First-principles data

## cubic Laves phase LuFe2
RPBE results
magnetization M: 1.09 μB per atom
measured: saturation moment per atom 0.99 μB (4.2 K, saturation magnetization)

## lithium zirconium fluoride Li2ZrF6 [P-31m]
revPBE+D3 results
V/N: 11.4 Å³ per atom
measured: volume 11.09 Å³/atom (diffraction)

## RbTiO(PO4) [Pna21]
DFT-r2SCAN results
V/N: 14.0 Å³ per atom
measured: volume 14.00 Å³/atom (diffraction)

## 9R-BaRuO3 [R-3m]
r²SCANh results
a: 5.748 Å
lattice parameter c: 21.592 Å
measured: a = 5.75, c = 21.6 Å (9R, ceramic)

## rock-salt SrTe
B3LYP results
calculated smallest direct gap: 3.86 eV
measured: smallest direct gap 3.6 eV (optical spectroscopy)

## NiWO4 [P2/c], on the r2SCAN+U structure
r²SCAN+U with independent particles and HSE06's gap results
clamped-ion dielectric permittivity ε(∞): 5.19

## Fe2(SeO3)3 [P63/m]
PBE+D3 results
remark: D3 may have made this false
V/N: 14.3 Å³ per atom
measured: volume 14.04 Å³/atom (293 K, diffraction)

## A15 Ti3Ir
BLYP results
V/N: 16.3 Å³ per atom
measured: volume 15.71 Å³/atom (diffraction)

## K3Mo10O30 [C2/m]
r²SCAN+D3 results
longitudinal sound speed: 5.00 km s⁻¹
transverse sound velocity vt: 2.99 km s⁻¹
Debye temperature θD: 377 K
measured: K0.30MoO3 (alloy, C2/m): Debye temperature 320 K (calorimetric, low-temperature specific heat)

## wurtzite AlN
BLYP results
clamped-ion dielectric permittivity ε(∞): 4.38
measured: electronic permittivity 4.6

## half-Heusler TiCoSb [F-43m]
optB88-vdW results
formation energy: -0.65 eV per atom

## trirutile CoTa2O6
DFT-PBE results
remark: of the electrons alone, at long wavelengths
optical index n: 2.60
birefringence magnitude: 0.0895